Computed values

GGA-PBEsol gives antifluorite K2Se (Fm-3m) a computed smallest direct gap of 2.258 eV. Measurements on SnS2 (P-3m1) find a smallest direct gap of 2.88 eV (optical measurement). PBE+D3(BJ) gives SnS2 (Fd-3m) a computed smallest direct gap of 1.154 eV. GGA-PBE predicts that GePbO2 (P4mm) (at 3 GPa) has a computed smallest direct gap of 1.494 eV. In experiments on unstrained InGaZnO4 (R-3m), the band gap is 3.27 eV (powder, optical gap). AM05 predicts that rhombohedral InGaZnO₄ (IGZO) (R3m, rhombohedral) ([11̄00] axis strained uniaxially by +1.5%) has a computed smallest direct gap of 1.133 eV. r2SCAN meta-GGA gives Cd3Hg2Te5 (R3m) (at 1.5 GPa) a computed smallest direct gap of 0.368 eV. PW91 predicts that Ge3N4 (I-43d) has a computed smallest direct gap of 1.412 eV. Measurements on LaF3 (P-3c1) at ambient pressure find a band gap of 9.7 eV. RPBE predicts that trigonal LaF₃ (lanthanum fluoride) (P3̄m1, trigonal) (pressure: 12 GPa) has a computed smallest direct gap of 6.979 eV. Measurements on unstrained SiO2 (P42/mnm) find an optical gap of 8.75 eV (single crystal, 290 K, optical absorption threshold). HSE06@PBE predicts that β-tridymite SiO2 (P63/mmc) (+1.5% shear strain between [1-100] and [11-20]) has a computed smallest direct gap of 7.155 eV. PBEsol+D3 predicts that KO4I (I41/a) has a computed smallest direct gap of 1.887 eV. As measured, TlBr (Pm-3m) has a smallest direct gap of 3.05 eV (optical). HSE06@PBE predicts that NaCl-type thallium bromide has a computed smallest direct gap of 2.947 eV. GGA-PBE predicts that tetragonal CaAg₂GeO₄ (I4̄2m, tetragonal) ([100] axis strained uniaxially by +2.4%) has a computed smallest direct gap of 0.424 eV. HSE06@PBE predicts that trigonal ordered Cd₀.₅Zn₀.₅S (P3m1, trigonal) (-2% (112̄0) biaxial strain) has a computed smallest direct gap of 2.464 eV. HSE06@PBE gives monoclinic ordered Sn₀.₇₅Ge₀.₂₅O₂ (C2/m, monoclinic) a computed smallest direct gap of 2.704 eV. Experiment gives unstrained CdSe (sphalerite, F-43m) a band gap of 1.7 eV (300 K, direct). rVV10 predicts that zinc-blende cadmium selenide ([110] axis strained uniaxially by -0.5%) has a computed smallest direct gap of 0.179 eV. In experiments on BaSnO3 (Pm-3m), the smallest direct gap is 3.57 eV (cubic perovskite, single crystal, 300 K, STEM-EELS). HSE06 hybrid DFT predicts that perovskite barium stannate has a computed smallest direct gap of 2.449 eV. GGA-PBE gives orthorhombic CrTeMoO₉ (Amm2, orthorhombic) a computed smallest direct gap of 0.417 eV. GGA-PBE predicts that tetragonal BaPbHf₂O₆ (P4/mmm, tetragonal) has a computed smallest direct gap of 3.497 eV. Measurements on ZrS3 (P21/m) find a smallest direct gap of 2.57 eV (ZrSe3 type, single crystal, E perpendicular to b, optical absorption). GW (G0W0@PBE) predicts that monoclinic ZrS₃ (zirconium trisulfide) (P2₁/m, monoclinic) has a computed smallest direct gap of 2.103 eV. DFT-LDA gives cubic Bi₂Sn₂O₇ (bismuth stannate) (Fd3̄m, cubic) (cell parameters taken from Bi₂Ru₂O₇) a computed smallest direct gap of 3.042 eV. HSE06@PBE predicts that trigonal LuF₃ (lutetium fluoride) (P3̄m1, trigonal) ([0001] axis strained uniaxially by -1.2%) has a computed smallest direct gap of 10.13 eV. HSE06@PBE predicts that Ga5AlAs6 (Cm) (+1.5% biaxial strain in the (001) plane) (remark: doubtful: a single step from semilocal orbitals may not be sound here) has a computed smallest direct gap of 0.691 eV. DFT-LDA predicts that rhombohedral MgPbO₃ (R3c, rhombohedral) has a computed smallest direct gap of 0.900 eV. Measurements on Ga2AlN3 (alloy, P63mc) find a band gap of 4.09 eV (film, photoluminescence peak). HSE06@PBE gives trigonal Ga₂AlN₃ (P3m1, trigonal) (+1.5% equibiaxial strain in (0001), other strain components zero) a computed smallest direct gap of 3.502 eV. HSE06@PBE gives tetragonal ordered Zn₀.₅Hg₀.₅I₂ (P4̄m2, tetragonal) (+1.2% (001) biaxial strain) a computed smallest direct gap of 2.445 eV.